DFT results

We ran PET-OMAD-S (machine-learned potential) on antiperovskite OSnSr₃ [Pm3̄m, #221] and found that its Voigt–Reuss–Hill shear modulus is 35.89 GPa, its Hill-averaged Young's modulus is 86.16 GPa, its C11 is 89.40 GPa, its C12 is 27.18 GPa, its C44 is 39.49 GPa and its Γ-point frequency of the computational cell's topmost phonon branch is 243.5 cm-1.
When Ba2SeH2 [P-3m1] is calculated with MACE-MPA-0 (machine-learned potential), the Voigt–Reuss–Hill shear modulus is 21.21 GPa, the Hill-averaged Young's modulus is 52.86 GPa, the C11 is 62.86 GPa, the C12 is 18.47 GPa, the C13 is 22.80 GPa and the C33 is 58.58 GPa.
We ran PET-OMat-S (machine-learned potential) on BaCa₄Sb₄Sr₃ [Amm2, #38] and found that its Voigt–Reuss–Hill shear modulus is 22.15 GPa, its Hill-averaged Young's modulus is 53.60 GPa, its Γ-point frequency of the computational cell's topmost phonon branch is 217.3 cm-1, its SrCaSb–BaCaSb mixing energy (I4/mmm endmembers as reference) is 5.196 meV per atom, its ν (Hill average) is 0.210 and its polycrystalline longitudinal elastic wave velocity v_l is 3.864 km/s.
We ran PET-OMat-S (machine-learned potential) on Mo₂O₈PbSr [I4̄, #82] and found that its Voigt–Reuss–Hill shear modulus is 26.03 GPa, its Hill-averaged Young's modulus is 68.76 GPa, its Γ-point frequency of the computational cell's topmost phonon branch is 810.7 cm-1, its PbMoO₄–SrMoO₄ mixing energy (I41/a endmembers as reference) is -0.413 meV per atom, its ν (Hill average) is 0.321 and its polycrystalline longitudinal elastic wave velocity v_l is 4.219 km/s.
When Mg₂Pd₂Zn [Immm, #71] is calculated with PET-OMat-S (machine-learned potential), the Voigt–Reuss–Hill shear modulus is 28.03 GPa, the Hill-averaged Young's modulus is 75.31 GPa, the ν (Hill average) is 0.343, the polycrystalline longitudinal elastic wave velocity v_l is 4.359 km/s, the S-wave velocity of the polycrystalline material is 2.130 km/s and the elastic-constant Debye temperature T_D is 274.0 K.
We ran PET-OMAD-S (machine-learned potential) on BaMgTe₂ [R3̄m, #166] and found that its Voigt–Reuss–Hill shear modulus is 18.70 GPa, its Hill-averaged Young's modulus is 48.23 GPa, its C11 is 58.23 GPa, its C12 is 26.71 GPa, its C13 is 26.96 GPa and its C33 is 66.45 GPa.
We ran PBEsol on AgHg2BSe4 [Pmn21] and found that its Voigt–Reuss–Hill shear modulus is 18.79 GPa, its Hill-averaged Young's modulus is 50.93 GPa, its Γ-point frequency of the computational cell's topmost phonon branch is 565.3 cm-1, its ν (Hill average) is 0.355, its polycrystalline longitudinal elastic wave velocity v_l is 3.358 km/s and its S-wave velocity of the polycrystalline material is 1.592 km/s.
We ran PBEsol on Ge₂Si₄W₃ [C222, #21] and found that its Voigt–Reuss–Hill shear modulus is 138.9 GPa, its Hill-averaged Young's modulus is 343.8 GPa, its ν (Hill average) is 0.237, its polycrystalline longitudinal elastic wave velocity v_l is 6.116 km/s, its S-wave velocity of the polycrystalline material is 3.588 km/s and its elastic-constant Debye temperature T_D is 493.3 K.
When InGa5P3Bi3 [P3m1] is calculated with PET-OMat-S (machine-learned potential), the Voigt–Reuss–Hill shear modulus is 17.95 GPa, the Hill-averaged Young's modulus is 47.42 GPa, the C11 is 62.02 GPa, the C12 is 32.35 GPa, the C13 is 32.19 GPa and the C33 is 84.22 GPa.
When H₃Na₂Rb [Immm, #71] is calculated with LDA, the Voigt–Reuss–Hill shear modulus is 15.48 GPa, the Hill-averaged Young's modulus is 37.68 GPa, the ν (Hill average) is 0.217, the polycrystalline longitudinal elastic wave velocity v_l is 4.412 km/s and the S-wave velocity of the polycrystalline material is 2.653 km/s.
We ran PBEsol on InGa5NP4As [R3] and found that its Voigt–Reuss–Hill shear modulus is 49.05 GPa, its Hill-averaged Young's modulus is 123.8 GPa, its C11 is 155.7 GPa, its C12 is 56.30 GPa, its C13 is 42.13 GPa and its C33 is 187.6 GPa.
When La2ZnO2 [I4/mmm] is calculated with SevenNet-l3i5 (machine-learned potential), the Voigt–Reuss–Hill shear modulus is 9.82 GPa, the Hill-averaged Young's modulus is 27.28 GPa, the C11 is 68.64 GPa, the C12 is 51.06 GPa, the C13 is 30.18 GPa and the C33 is 39.15 GPa.
When AgCu₄La [F4̄3m, #216] is calculated with PET-OMat-S (machine-learned potential), the Voigt–Reuss–Hill shear modulus is 23.26 GPa, the Hill-averaged Young's modulus is 64.13 GPa, the C11 is 119.0 GPa, the C12 is 72.44 GPa, the C44 is 23.24 GPa and the ν (Hill average) is 0.379.
When AsBaO₆Sb [P312, #149] is calculated with LDA, the Voigt–Reuss–Hill shear modulus is 49.63 GPa, the Hill-averaged Young's modulus is 129.8 GPa, the C11 is 236.7 GPa, the C12 is 110.3 GPa and the C13 is 61.17 GPa.
When LaPd₄Pt [Cmmm, #65] is calculated with PET-OMat-S (machine-learned potential), the Voigt–Reuss–Hill shear modulus is 50.33 GPa, the Hill-averaged Young's modulus is 133.9 GPa, the ν (Hill average) is 0.330, the polycrystalline longitudinal elastic wave velocity v_l is 4.213 km/s, the S-wave velocity of the polycrystalline material is 2.121 km/s and the elastic-constant Debye temperature T_D is 266.4 K.
We ran PET-OMat-S (machine-learned potential) on Mg2YBiO6 [R3] and found that its Voigt–Reuss–Hill shear modulus is 65.49 GPa, its Hill-averaged Young's modulus is 166.8 GPa, its C11 is 224.7 GPa, its C12 is 94.57 GPa, its C13 is 73.15 GPa and its C33 is 185.2 GPa.
We ran Stillinger-Weber (force field) on Cd₄SSe₂Te [Pmm2, #25] and found that its Voigt–Reuss–Hill shear modulus is 28.55 GPa, its Hill-averaged Young's modulus is 72.20 GPa, its ν (Hill average) is 0.265, its polycrystalline longitudinal elastic wave velocity v_l is 3.988 km/s, its S-wave velocity of the polycrystalline material is 2.256 km/s and its elastic-constant Debye temperature T_D is 244.8 K.
We ran MACE-MPA-0 (machine-learned potential) on BaHgIn3 [I-4m2] and found that its Voigt–Reuss–Hill shear modulus is 13.75 GPa, its Hill-averaged Young's modulus is 36.06 GPa, its C11 is 43.29 GPa, its C12 is 20.77 GPa, its C13 is 27.70 GPa and its C33 is 50.33 GPa.
When AlBi₂CrO₆ [R3, #146] is calculated with PBEsol, the Voigt–Reuss–Hill shear modulus is 75.05 GPa, the Hill-averaged Young's modulus is 191.6 GPa, the C11 is 281.0 GPa, the C12 is 137.2 GPa, the C13 is 77.24 GPa and the C33 is 188.2 GPa.
When F₆KOs [R3̄m, #166] is calculated with PBEsol, the Voigt–Reuss–Hill shear modulus is 5.37 GPa, the Hill-averaged Young's modulus is 14.49 GPa, the C11 is 24.69 GPa, the C12 is 16.97 GPa, the C13 is 8.27 GPa and the C33 is 27.34 GPa.
We ran PET-OMAD-S (machine-learned potential) on Pt₂Si₂Zn [C2/m, #12] and found that its Voigt–Reuss–Hill shear modulus is 60.57 GPa, its Hill-averaged Young's modulus is 160.6 GPa, its ν (Hill average) is 0.326, its polycrystalline longitudinal elastic wave velocity v_l is 4.678 km/s, its S-wave velocity of the polycrystalline material is 2.378 km/s and its elastic-constant Debye temperature T_D is 315.8 K.
When Ca₂In₂Se₅ [P3̄m1, #164] is calculated with PET-MAD-S 1.6+D3(BJ) (machine-learned potential), the Voigt–Reuss–Hill shear modulus is 14.47 GPa, the Hill-averaged Young's modulus is 38.22 GPa, the C11 is 66.22 GPa, the C12 is 30.36 GPa, the C13 is 18.93 GPa and the C33 is 54.52 GPa.
When InP [P4₂/mnm, #136] is calculated with r2SCAN, the Voigt–Reuss–Hill shear modulus is 23.72 GPa, the Hill-averaged Young's modulus is 63.21 GPa, the C11 is 80.01 GPa, the C12 is 55.18 GPa and the C13 is 44.00 GPa. When InP (F-43m) is measured, the shear modulus is 34.3 GPa (isotropic average of measured elastic constants) and the Young's modulus is 86 GPa.
We ran PET-MAD-S 1.6+D3(BJ) (machine-learned potential) on Bi₂Br₂STe [P3m1, #156] and found that its Voigt–Reuss–Hill shear modulus is 12.57 GPa, its Hill-averaged Young's modulus is 31.64 GPa, its C11 is 51.21 GPa, its C12 is 18.87 GPa, its C13 is 11.37 GPa and its C33 is 25.43 GPa.